First-principles data

LaAuO2 in R-3m, No. 166, under biaxial strain of +1% in the (0001) plane by DFT-HSE06 => lowest zone-center optical phonon frequency (negative if imaginary) 82.80 cm-1
Ga7P3Bi2Sb2 in R3m, No. 160 by PET-OMat-S (machine-learned potential) => lowest zone-center optical phonon frequency (negative if imaginary) 22.97 cm-1
TaVIr2 in I-4m2, No. 119 by PET-OMat-S (machine-learned potential) => lowest zone-center optical phonon frequency (negative if imaginary) 105.8 cm-1
In3BP4 in Pmm2, No. 25 by GFN1-xTB (tight binding) => lowest zone-center optical phonon frequency (negative if imaginary) 39.80 cm-1
TiNH in F-43m, No. 216, constrained to the ZrNH lattice by B1WC => lowest zone-center optical phonon frequency (negative if imaginary) -315.9 cm-1
TaNbPd3 in Cmcm, No. 63 by DFT-PBEsol => lowest zone-center optical phonon frequency (negative if imaginary) 85.12 cm-1
BeCd2Hg3Te6 in P3m1 by DFT-r2SCAN => lowest zone-center optical phonon frequency (negative if imaginary) 15.51 cm-1, κl,avg (300 K) 0.748 W/mK, directionally averaged lattice thermal conductivity at 300 K without isotope scattering 0.751 W/mK
δ-Al3Ni2, strained +2.25% in shear between [0001] and [11-20] by MACE-MPA-0 (machine-learned potential) => lowest zone-center optical phonon frequency (negative if imaginary) 179.8 cm-1
ZnInNO in Pmc21, No. 26 by SevenNet-l3i5 (machine-learned potential) => lowest zone-center optical phonon frequency (negative if imaginary) 74.12 cm-1
Nb3Co2Cu in P-3m1, No. 164 by DFT-PBEsol => lowest zone-center optical phonon frequency (negative if imaginary) 113.6 cm-1
CsTaOBrCl3 in P1, No. 1 by PET-OMAD-S (machine-learned potential) => lowest zone-center optical phonon frequency (negative if imaginary) 46.34 cm-1
vacancy-ordered double perovskite Cs2PtCl6, 4 GPa by DFT-PBEsol => lowest zone-center optical phonon frequency (negative if imaginary) 62.84 cm-1, κl,avg (300 K) 1.652 W/mK, directionally averaged lattice thermal conductivity at 300 K without isotope scattering 1.687 W/mK
LaScO3 in P63/mmc by r2SCAN+D3(BJ) => lowest zone-center optical phonon frequency (negative if imaginary) 79.23 cm-1, one-third of the trace of the high-frequency dielectric tensor 4.119, n_avg (long-wavelength limit, mean over directions) 2.029, optical birefringence (extraordinary minus ordinary) 0.035 [lab value: LaScO3 (Pnma): refractive index 2.11 (film, ellipsometry at 400 nm)]
C15 TaCr2, +1% axial strain in the [111] direction by DFT-PBEsol => lowest zone-center optical phonon frequency (negative if imaginary) 150.5 cm-1
MoSe3 in P21/c by DFT-PBEsol => lowest zone-center optical phonon frequency (negative if imaginary) 28.32 cm-1
PdNiAuIn in Pmmm, -2% biaxial strain in the (001) plane by DFT-HSE06 => lowest zone-center optical phonon frequency (negative if imaginary) 90.56 cm-1